{"formula": "Zr3HfSe8", "sg": "Pmm2, No. 25", "xc": "HSE06@PBE", "calculated bandgap energy [eV]": 1.3}
{"formula": "alpha-ThSi2-type LaSi2", "xc": "DFT (PBE)", "DOS within ~0.2 eV of EF [states/eV per atom]": 0.501}
{"formula": "Zn2LiAu", "sg": "Fm-3m, No. 225", "xc": "DFT (PBE)", "bulk elastic modulus [GPa]": 83}
{"formula": "In4Se3S", "sg": "P3m1, No. 156", "case": "+2.4% biaxial strain parallel to (0001)", "xc": "PBE+D3(BJ)", "energy relative to the unstrained structure [meV atom⁻¹]": 7.150, "mean in-plane stress σ∥ (positive = tensile) [GPa]": 1.571}
{"formula": "AlMn7Sc4", "sg": "P-3m1, No. 164", "case": "-3% axial strain along [11-20] at fixed cross-section", "xc": "DFT (r2SCAN)", "average nearest-neighbor distance ⟨dNN⟩ [Å]": 2.505, "minimum first-shell coordination distance d_min of Mn [Å]": 2.292, "longest center-to-vertex distance in the Mn coordination polyhedron [Å]": 3.020}
{"formula": "TiMoN2", "sg": "P-3m1", "case": "at 15 GPa", "xc": "PW91", "cell volume per atom [Å³/atom]": 9}
{"formula": "Ge3Si", "sg": "C2/m, No. 12", "case": "-0.8% biaxial strain parallel to (100)", "xc": "Tersoff (force field)", "cell volume per atom [Å³/atom]": 22}
{"formula": "BaSb2", "sg": "Pa-3, No. 205", "xc": "PET-OMat-S (machine-learned potential)", "formation enthalpy [eV/atom]": -0.2}
{"formula": "Pt2SiGe", "sg": "Pmc21, No. 26", "case": "+0.75% [100] uniaxial strain", "xc": "DFT (PBEsol)", "cell volume per atom [Å³/atom]": 16}
{"formula": "monoclinic NaOH", "sg": "P21/m", "case": "+1.5% biaxial strain in the (010) plane", "xc": "DFT (r2SCAN)", "remark": "doubtful", "hole eff. mass (directional harmonic avg.) [m_0]": 1.461}
{"formula": "B2NP", "sg": "P3m1, No. 156", "xc": "DFT (PBE)", "lowest optical phonon frequency at Γ (imaginary shown as negative) [1/cm]": 274.8}
{"formula": "SrRu2As2", "sg": "I4/mmm", "xc": "optB88-vdW", "cell volume per atom [Å³/atom]": 20}
{"formula": "MoW2S9", "sg": "Cmmm, No. 65", "case": "at 0.5 gigapascals", "xc": "DFT (r2SCAN)", "longest center-to-vertex distance in the Mo coordination polyhedron [Å]": 2.344, "volume change [%]": -0.653}
{"formula": "ZnLi6O4", "sg": "P42/nmc, No. 137", "case": "+1.5% biaxial (001) strain at constant perpendicular cell length", "xc": "LDA (VWN)", "calculated bandgap energy [eV]": 3.4}
{"formula": "trirutile Fe2TeO6", "xc": "DFT (r2SCAN)", "net spin moment [μB/atom]": 0.0}
{"formula": "Ga2Se2Te", "case": "2D sheet", "xc": "DFT (PBE)", "DOS within ~0.2 eV of EF [states/eV per atom]": 0.279}
{"formula": "HfSnO4", "sg": "P-421m, No. 113", "xc": "DFT (r2SCAN)", "electron effective mass [m_0]": 0.43}
{"formula": "BaPbTiSnO6", "sg": "P42/mmc", "case": "-0.8% uniaxial strain along [001]", "xc": "DFT (PBE)", "calculated smallest direct gap [eV]": 2.723}
{"formula": "CoPd2Sb", "sg": "P-3m1", "xc": "DFT (PBE)", "net spin moment [μB/atom]": 0.0}
{"formula": "TiZrN2", "sg": "C2/m, No. 12", "xc": "PET-OMAD-S (machine-learned potential)", "formation enthalpy [eV/atom]": -1.9}
{"formula": "ZrSeTe", "case": "sheet, -1.5% biaxial strain in its plane", "xc": "DFT (r2SCAN)", "DOS within ~0.2 eV of EF [states/eV per atom]": 0.141, "energy relative to the unstrained structure [meV atom⁻¹]": 5.137, "average in-plane stress (tensile positive) [N/m]": -1.069}
{"formula": "ReSnS3Se", "sg": "P3m1, No. 156", "xc": "PBE+D3(BJ)", "cell volume per atom [Å³/atom]": 20}
{"formula": "low cristobalite (SiO2)", "xc": "WC", "cell volume per atom [Å³/atom]": 13, "experimental value": "volume 14.27 Å³/atom (296 K, diffraction)"}
{"formula": "Sn2KCsI6", "sg": "P4/mmm, No. 123", "xc": "SevenNet-l3i5 (machine-learned potential)", "cell volume per atom [Å³/atom]": 49}
{"formula": "TiNb2S4Se2", "sg": "P-3m1", "xc": "optB88-vdW", "calculated bandgap energy [eV]": 0.0}
{"formula": "MgSeO4", "sg": "Cmcm, No. 63", "xc": "DFT (PBE)", "lattice parameter along the a axis [Å]": 5.500, "length of lattice vector b [Å]": 8.342, "cell length c [Å]": 6.675, "crystallographic density Dx [g/cm³]": 3.628, "average nearest-neighbor distance ⟨dNN⟩ [Å]": 1.729, "minimum first-shell coordination distance d_min of Mg [Å]": 2.043}
{"formula": "Zn3SeTe2", "sg": "P3m1, No. 156", "xc": "AM05", "hole eff. mass (directional harmonic avg.) [m_0]": 0.190, "Hill shear modulus [GPa]": 25.35, "VRH-averaged elastic modulus E [GPa]": 65.29, "elastic stiffness coefficient c11 [GPa]": 90.26, "elastic stiffness coefficient c12 [GPa]": 33.99}
{"formula": "Ga2InScO6", "sg": "R3, No. 146", "case": "under +1.5% shear between [1-100] and [11-20]", "xc": "DFT (PBEsol)", "electron effective mass [m_0]": 0.29}
{"formula": "Pt4CuAl10", "sg": "I4/mmm", "xc": "DFT (LDA)", "remark": "doubtful: it includes the strain energy of another functional's geometry", "formation enthalpy [eV/atom]": -0.7}
{"formula": "HgLa4ZnSe8", "sg": "I-4, No. 82", "case": "+2% biaxial (001) strain at constant perpendicular cell length", "xc": "PET-OMat-S (machine-learned potential)", "energy relative to the unstrained structure [meV atom⁻¹]": 7.388, "mean in-plane stress σ∥ (positive = tensile) [GPa]": 1.759}
{"formula": "cubic SnTiO3", "sg": "Pm-3m", "xc": "DFT (PBEsol)", "remark": "doubtful", "electron effective mass [m_0]": 0.63}
{"formula": "Zr3HfO8", "sg": "C222, No. 21", "xc": "DFT (PBEsol)", "electron effective mass [m_0]": 0.61}